DFT results

- tetragonal BaTiO3 (space group P4mm), -1.5% uniaxial strain along [001]: DFT (LDA) theoretical bandgap energy 1.68 eV; vs measured: unstrained BaTiO3 (tetragonal, P4mm): band gap 3.2 eV
- WGe$_{2}$SiO$_{8}$ (space group Immm), -1.2% biaxial strain in the (001) plane: DFT (LDA) theoretical bandgap energy 0.00 eV
- BaPbTi$_{2}$O$_{6}$ (space group Pmm2), -1.6% biaxial strain in the (010) plane: DFT-PBEsol theoretical bandgap energy 1.86 eV
- Ga$_{2}$PAs (space group P3m1): GW (G0W0 from PBE) theoretical bandgap energy 1.32 eV; vs measured: Ga2PAs (alloy, F-43m): band gap 2.0 eV (300 K)
- LaScB$_{2}$S$_{6}$ (space group R$\bar{3}$): DFT-PBEsol theoretical bandgap energy 1.88 eV
- NbPBr (space group P-6m2), -1.5% biaxial strain in the (0001) plane: PBE+D3(BJ) theoretical bandgap energy 0.00 eV
- Hg8S5Se3 (space group P3m1), +1.6% uniaxial strain along [0001], other dimensions held: DFT-PBEsol theoretical bandgap energy 0.00 eV
- BaSrW$_{2}$O$_{6}$ (space group Fm$\bar{3}$m): DFT (LDA) theoretical bandgap energy 0.00 eV
- BAl$_{3}$N$_{4}$ (space group P$\bar{4}$3m): DFT (LDA) theoretical bandgap energy 3.32 eV
- LaSb$_{5}$O$_{12}$ (space group R$\bar{3}$m), +2.4% biaxial strain in the (0001) plane: DFT (r2SCAN) theoretical bandgap energy 3.45 eV
- gray Se: hybrid DFT (HSE06) theoretical bandgap energy 1.62 eV; vs measured: band gap 1.74 eV
- Cs$_{2}$MgH$_{2}$F$_{2}$ (space group I4/mmm), +3% uniaxial strain along [001]: DFT-PBEsol theoretical bandgap energy 3.53 eV
- MoSeTe (space group R3m): LDA (VWN) theoretical bandgap energy 0.54 eV
- InGaAs$_{2}$ (space group Aem2), -1% uniaxial strain along [001]: PBE0 theoretical bandgap energy 1.46 eV; vs measured: unstrained Ga0.5In0.5As (alloy, F-43m): band gap 0.75 eV
- GeSb$_{2}$S$_{4}$ (space group R$\bar{3}$m), +1% biaxial strain in the (0001) plane, other dimensions held: rVV10 theoretical bandgap energy 0.00 eV
- In2SbAsSeTe5 (space group Pm), -1% biaxial strain in the (001) plane: PBE+D3(BJ) theoretical bandgap energy 0.00 eV
- Au$_{2}$S (space group Pn$\bar{3}$m): DFT-PBE theoretical bandgap energy 1.98 eV
- YLuTa$_{2}$O$_{8}$ (space group C2), +3% uniaxial strain along [010], other dimensions held: DFT (r2SCAN) theoretical bandgap energy 4.58 eV
- BaCdBiF (space group P4/nmm), +2% uniaxial strain along [001]: PBE0@PBE theoretical bandgap energy 1.51 eV
- PtNiSi (space group P6$_{3}$/mmc): DFT (r2SCAN) theoretical bandgap energy 0.00 eV; vs measured: PtNiSi (P-62m): band gap 0 eV (metallic, no gap)
- InBiPBr, nanosheet, +1% biaxial strain in its plane: DFT (LDA) theoretical bandgap energy 0.00 eV
- PtCoNi$_{2}$Si$_{4}$ (space group Pm), +1.6% uniaxial strain along [010]: DFT-PBEsol theoretical bandgap energy 0.00 eV
- rhombohedral GeTe, at 6 GPa: DFT (r2SCAN) theoretical bandgap energy 0.20 eV; vs measured: GeTe (distorted rock salt, R3m) at ambient pressure: band gap 0.6 eV
- ZrTiNbN3 (space group Imm2), +1.6% biaxial strain in the (001) plane: DFT-PBEsol theoretical bandgap energy 0.00 eV